At the r2SCAN level, monoclinic sodium antimonide NaSb [#14] shows a volume of 29.8 Å^3/atom. In the lab, NaSb (P21/c) shows a volume of 29.80 Å³/atom (diffraction).

At the r2SCAN level, Ni3In2S2 [R-3m] shows a volume of 16.1 Å^3/atom.

At the r2SCAN level, monoclinic Ba₂BrP₇ [#11] shows a volume of 26.3 Å^3/atom.

According to r2SCAN+U, orthorhombic titanium vanadium oxide TiV₂O₄ [#65] has a volume of 11.1 Å^3/atom.

At the r2SCAN level, tetragonal CoPt₄ intermetallic [#139] shows a volume of 14.5 Å^3/atom.

According to r2SCAN, K2LiRuH6 [P-3m1] has a volume of 14.3 Å^3/atom.

According to r2SCAN, B20 GeMn has a volume of 14.3 Å^3/atom.

At the r2SCAN level, tetragonal zirconium titanium antimonide ZrTiSb [#139] (treated as non-magnetic) shows a volume of 20.6 Å^3/atom.